Computed values

## InSbTe2 [P4/mmm, #123]
r2SCAN+D3(BJ) results
computed band gap: 0.00 eV

## CaO2V [R-3m, #166]
r2SCAN results
remark: not the ground state
largest spin moment on one atom: 2.385 μB

## PtRh2Sn [P4/mmm, #123]
HSE06 results
remark: without LO-TO splitting
top optical phonon: 224 cm⁻¹

## Ti3Zn2In [P4/mmm]
r2SCAN results
energy of formation: -0.22 eV per atom

## Co4Si4TaZr [Cmmm, #65]
PET-OMat-S (machine-learned potential) results
volume: 13.1 Å³ per atom

## BeCdZn2Se4 [R3m]
PBEsol results
computed band gap: 1.03 eV

## monoclinic O3Y2
r2SCAN results
lattice constant a: 13.95 Å
lattice constant b: 3.489 Å
lattice constant c: 8.613 Å
density: 5.454 g/cm³
mean distance to the nearest neighbour: 2.234 Å
β of the conventional cell: 100.2 °
lab value: a = 13.892, b = 3.494, c = 8.614 Å (synchrotron powder XRD, on the paper's own axes), density 5.41 g/cm³ (monoclinic, theoretical (X-ray) density)

## SrMn2As2 [P-3m1], on the lattice of SrMn2P2
HSE06 results
remark: doubtful: it relaxed to a cell whose proportions differ from the given one's by over 8%
computed band gap: 0.00 eV